DFT results

open-framework Si (Si24) (space group Cmcm) (-2.25% biaxial strain in the (001) plane) was studied in PET-OMat-S (machine-learned potential), where its volume equals 21.3 Å³ per atom. When unstrained Si (Fd-3m) is measured, the volume is 20.02 Å³/atom (300 K, diffraction).

PbF2 (space group Fm-3m) was studied in RPBE, where its volume equals 18.7 Å³ per atom. In the lab, PbF2 (Fm-3m) shows a volume of 18.02 Å³/atom (diffraction).